Computed values

La$_{3}$BiSe$_{2}$(10$\bar{1}$0) surface [P$\bar{3}$m1], film 15.2 angstroms in thickness; GGA-PBEsol; surface energy γ 1.06 J/m²
W$_{3}$Mo$_{3}$Al$_{2}$(10$\bar{1}$0) surface [R32], film 8.1 angstroms in thickness; HISS (remark: doubtful: it includes the strain energy of another functional's geometry); surface energy γ 3.38 J/m²
IrSnSe4 [C2/m], S substituting for Se (next to 1 Ir and 2 Sn), 1 in 24; r2SCAN+D3(BJ)-ATM; density of states within about 0.4 eV of the Fermi energy 0.583 states/eV per atom
Ta$_{2}$IrAl$_{3}$ [P6$_{3}$/mmc]; HSE; density of states within about 0.4 eV of the Fermi energy 0.432 states/eV per atom
Ti$_{3}$WCo$_{2}$ [P4/mmm]; r2SCAN+rVV10; average volume per atom 13.8 Å3/atom
ScTiIrNi [F$\bar{4}$3m], substitutional platinum impurity at the nickel site, substituted fraction x = 1/8; HSE; density of states within about 0.4 eV of the Fermi energy 0.572 states/eV per atom
SrScAgSSe$_{2}$(110) surface [Cmcm], film 3.8 angstroms in thickness; r2SCAN+D3(BJ)-ATM; E$_{vac}$ − E$_{CBM}$ 3.63 eV
RbAuS$_{2}$O$_{8}$ [P$\bar{1}$]; HSE; lattice parameter a 4.264 Å; b lattice parameter 5.224 Å; lattice constant c 8.966 Å [experiment: a = 4.236, b = 4.975, c = 8.89 Å (single crystal, single-crystal diffraction, on the paper's own axes)]
Y$_{3}$MnAl$_{3}$Ge$_{2}$(10$\bar{1}$0) surface [P$\bar{6}$2m], film 17.9 angstroms in thickness; HSE (remark: not the ground state); work function Φ 2.90 eV
Ta$_{3}$Nb$_{4}$C$_{7}$ [R$\bar{3}$m], substitutional phosphorus impurity at the carbon site (site 2 of 4), 14.3% P-doped; r²SCAN; lattice parameter a 3.189 Å; lattice constant c 56.81 Å; ⟨d$_{NN}$⟩ (dopant site, 6-fold coordination) 2.631 Å; relative variation of the volume per atom 6.422 %
Ca$_{3}$Ni$_{4}$Sn$_{4}$ [I$\bar{4}$3m], neutral calcium-on-tin antisite, pure-element reservoirs, 33-atom supercell; r2SCAN+rVV10; formation energy E$_{f}$ 1.58 eV
In8TeS2Se5, neutral Se-on-S antisite (site 2 of 2) in a sheet, 32-atom cell; HISS; calculated largest gap near E$_{F}$ 2.600 eV; calculated E$_{LUMO}$ − E$_{HOMO}$ 2.600 eV
PdSe$_{6}$I$_{2}$ [P$\bar{1}$]; PET-OMat-S+D3(BJ) (machine-learned potential) (remark: doubtful: it relaxed to a cell whose proportions differ from the given one's by over 8%); G$_{VRH}$ 14.07 GPa; VRH Young's modulus 35.08 GPa; Hill-averaged Poisson ratio 0.246
A15 V$_{3}$Ge, neutral germanium vacancy, calculated in a cell of 32 atoms; OFR2; density of states within about 0.4 eV of the Fermi energy 1.300 states/eV per atom
SrCaNI [P$\bar{6}$m2], neutral iodine vacancy (next to 6 Sr), calculated in a cell of 32 atoms; r²SCAN; cell spin magnetic moment 1 Bohr magnetons; maximum local spin moment 0.021 Bohr magnetons
γ-TaNO, substitutional germanium impurity at the tantalum site (next to 3 N and 3 O), substituted fraction x = 1/12; r²SCAN; ΔE$_{sub}$ 6.35 eV
YSc$_{5}$AlN$_{7}$ [Cm], neutral scandium vacancy (site 3 of 5), calculated in a cell of 42 atoms; r²SCAN; mean outward NN displacement Δr around the defect 0.138 Å; maximum host-atom displacement 0.204 Å
Tl$_{2}$ZnF$_{4}$(100) surface [I4/mmm], film 6.2 angstroms in thickness; LDA; ionization energy 6.13 eV
alpha-WO$_{3}$ [P4/ncc], substitutional bismuth impurity at the tungsten site, substituted fraction x = 1/8; MS-PBEl (remark: doubtful: it includes the strain energy of another functional's geometry); ΔE$_{sub}$ 8.10 eV
ZnCN$_{2}$ [I$\bar{4}$2d], substitutional mercury impurity at the zinc site, substituted fraction x = 1/12; HSE; calculated largest gap near E$_{F}$ 4.139 eV; calculated E$_{LUMO}$ − E$_{HOMO}$ 4.139 eV [experiment: undoped ZnCN2 (I-42d): band gap 4.32 eV (indirect gap)]
CsTe [Pbam], Se substituting for Te, 1 in 16; revPBE0; calculated largest gap near E$_{F}$ 2.653 eV; calculated E$_{LUMO}$ − E$_{HOMO}$ 2.653 eV
GaNbO$_{4}$ [I4$_{1}$md]; GGA-PBEsol; E$_{f}$ -2.34 eV/atom
Pd$_{5}$HgAs [P4/mmm], neutral interstitial boron atom, calculated in a cell of 28 atoms; GGA-PBEsol; density of states within about 0.4 eV of the Fermi energy 0.280 states/eV per atom
SrFeOsO$_{6}$ [P312]; GGA-PBEsol (remark: doubtful); E$_{f}$ -1.65 eV/atom
CdSn$_{2}$O$_{2}$Br$_{2}$, 2D form; HSE12s; E$_{vac}$ − E$_{CBM}$ 3.17 eV
MnFe5Ni [R3m]; r²SCAN; lattice parameter a 2.558 Å; lattice constant c 44.20 Å
Ta$_{4}$Pt$_{5}$Zn [P4/mmm]; PET-OMat-S (machine-learned potential); E$_{f}$ -0.65 eV/atom
Hf$_{2}$AlB$_{6}$(10$\bar{1}$0) surface [P6/mmm], film 13.9 angstroms in thickness; r²SCAN; calculated band gap 0.00 eV
inverse Heusler Fe$_{2}$CoSi(110) surface [F$\bar{4}$3m], film 7.8 angstroms in thickness; HSE; magnetization M 1.75 μB per atom
LaYNi$_{4}$Sn$_{2}$(11$\bar{2}$0) surface [P$\bar{6}$m2], film 4.3 angstroms in thickness; HSE (remark: doubtful: it includes the strain energy of another functional's geometry); surface energy γ 1.25 J/m²
LaZnRhGe$_{2}$ [I$\bar{4}$m2]; PET-OMat-S (machine-learned potential); E$_{f}$ -0.68 eV/atom
V$_{5}$CAs$_{3}$ [P6$_{3}$/mcm], substitutional molybdenum impurity at the vanadium site (8-fold site), substituted fraction x = 1/20; r²SCAN; density of states within about 0.4 eV of the Fermi energy 0.809 states/eV per atom